Simulation summary

At the PBEsol level, P4Ta (C2/c, monoclinic) shows a mean distance from the Ta site to its 6 nearest neighbours of 2.479 Å.
At the MS-B86bl level, Cu2In (Cmcm, orthorhombic) (under 2 GPa) shows a density of states within about 0.2 eV of the Fermi level of 0.277 states/eV per atom.
At the r2SCAN+D3(BJ) level, 4H-gallium(II) selenide (uniaxial [1-100] strain of +2%, laterally clamped) (remark: without LO-TO splitting) shows a highest zone-center phonon of 306 cm⁻¹. In experiments on unstrained GaSe (ε, P-6m2), the highest zone-centre phonon is 307.8 cm⁻¹ (298 K, A1' mode, Raman).
According to PBEsol, AuInSb2 (P4mm, tetragonal) has a density of states within about 0.2 eV of the Fermi level of 0.474 states/eV per atom.
At the PBEsol level, La2Mg (Cmcm, orthorhombic) (biaxially strained by -1% in the (001) plane) shows a lowest optical phonon at the zone centre (negative if imaginary) of 14.85 cm⁻¹.
At the PBEsol level, LaPd5Sn2 (I4/mmm, tetragonal) shows a bulk modulus of 131 GPa.
According to r2SCAN+SOC, AlHfNi6 (P4/mmm, tetragonal) (cell parameters taken from HfNi6Sn) has a density of states within about 0.2 eV of the Fermi level of 0.791 states/eV per atom.
At the PET-OMat-S (machine-learned potential) level, Pd3Pt4Si (I4/mmm, tetragonal) (+1.12% shear, axes [110] and [001]) shows a lowest optical phonon at the zone centre (negative if imaginary) of 62.37 cm⁻¹.
At the r2SCAN+rVV10 level, CrTiWN3 (P3m1) shows a volume of 9.3 Å³ per atom.
At the PBEsol level, PbZn3Te2Se2 (Cmm2) shows a transverse speed of sound in a polycrystal of 1.560 km/s and an elastic Debye temperature of 173.0 K.
According to r²SCAN, iron orthoniobate (FeNbO4) (F222, orthorhombic) has a volume of 12.3 Å³ per atom. Measurements on FeNbO4 (P2/c) find a volume of 10.82 Å³/atom (diffraction).
At the r²SCAN level, Rb3Al2GaBi3H3 (R3) (+3% uniaxial strain along [1-100]) shows a calculated band gap of 0.43 eV.